{"compound": "Au₄In₇Sb", "space_group": "No. 38", "system": "at 3 GPa", "method": "GGA-PBEsol", "V/N [Å³/atom]": 23}
{"compound": "NbOCl₃", "space_group": "No. 113", "system": "+2.4% uniaxial strain along [100]", "method": "PET-OMat-S+D3(BJ) (machine-learned potential)", "V/N [Å³/atom]": 24, "lab value": "unstrained NbOCl3 (P-421m): volume 23.43 Å³/atom (diffraction)"}
{"compound": "TiNbCu₆", "space_group": "No. 25", "method": "PET-OMAD-S (machine-learned potential)", "V/N [Å³/atom]": 13}
{"compound": "CaLa₂Ti", "space_group": "No. 164", "method": "optB88-vdW", "V/N [Å³/atom]": 33}
{"compound": "Li₇BiO₆", "space_group": "No. 146", "method": "GGA-PBEsol", "V/N [Å³/atom]": 10}
{"compound": "HfZr3C4", "space_group": "Pm-3m", "method": "PET-OMat-S (machine-learned potential)", "V/N [Å³/atom]": 13}
{"compound": "AlOCl", "space_group": "No. 59", "system": "-1% uniaxial strain along [100]", "method": "MACE-MPA-0+D3(BJ) (machine-learned potential)", "V/N [Å³/atom]": 15, "lab value": "unstrained AlOCl (Pmmn): volume 16.71 Å³/atom (diffraction)"}
{"compound": "NbAg", "space_group": "No. 65", "method": "GGA-PBE", "V/N [Å³/atom]": 18}
{"compound": "ScAlO₃", "space_group": "No. 15", "method": "GGA-PBE", "V/N [Å³/atom]": 10, "lab value": "ScAlO3 (Pnma): volume 9.30 Å³/atom (diffraction)"}
{"compound": "TaNb₃P₄", "space_group": "No. 25", "method": "MACE-MPA-0+D3(BJ) (machine-learned potential)", "V/N [Å³/atom]": 15}
{"compound": "GaAs", "method": "LDA", "V/N [Å³/atom]": 22, "lab value": "volume 22.59 Å³/atom (diffraction)"}
{"compound": "InGaTe₂", "space_group": "No. 160", "method": "SevenNet-l3i5+D3(BJ) (machine-learned potential)", "V/N [Å³/atom]": 33}
{"compound": "TaTi₂VSi₄", "space_group": "No. 25", "method": "optB88-vdW", "V/N [Å³/atom]": 15}
{"compound": "Sc₄InN₅", "space_group": "No. 71", "method": "SevenNet-0 (machine-learned potential)", "V/N [Å³/atom]": 12}
{"compound": "B1 CeS", "method": "MACE-MPA-0 (machine-learned potential)", "V/N [Å³/atom]": 23, "lab value": "volume 24.11 Å³/atom (diffraction)"}
{"compound": "GaSbSeTe2", "space_group": "Imm2", "method": "PET-OMat-S (machine-learned potential)", "V/N [Å³/atom]": 28}
{"compound": "fluorite CdF₂", "space_group": "No. 225", "method": "GGA-PBEsol", "V/N [Å³/atom]": 13, "lab value": "volume 13.03 Å³/atom (diffraction)"}
{"compound": "FeZn₁₃", "space_group": "No. 12", "system": "-2% biaxial strain in the (001) plane", "method": "MACE-MPA-0 (machine-learned potential)", "V/N [Å³/atom]": 14, "lab value": "unstrained FeZn13 (C2/m): volume 14.66 Å³/atom (293 K, diffraction)"}
{"compound": "InGa₂TiSb₄", "space_group": "No. 25", "method": "PET-OMat-S (machine-learned potential)", "V/N [Å³/atom]": 32}
{"compound": "GeSi₂", "space_group": "No. 8", "system": "+1% uniaxial strain along [100]", "method": "PET-MAD-S 1.6 (machine-learned potential)", "V/N [Å³/atom]": 21}
{"compound": "Ge₂Sb₂S₅", "space_group": "No. 8", "method": "GGA-PBEsol", "V/N [Å³/atom]": 23}
{"compound": "InGa2AlAs4", "space_group": "Cm", "method": "PET-OMAD-S (machine-learned potential)", "V/N [Å³/atom]": 24}
{"compound": "PdNiSi₂", "space_group": "No. 11", "system": "-0.75% biaxial strain in the (001) plane", "method": "PET-OMat-S (machine-learned potential)", "V/N [Å³/atom]": 14}
{"compound": "IrCu₂Al₃", "space_group": "No. 65", "system": "+3.6% biaxial strain in the (001) plane", "method": "LDA", "V/N [Å³/atom]": 13}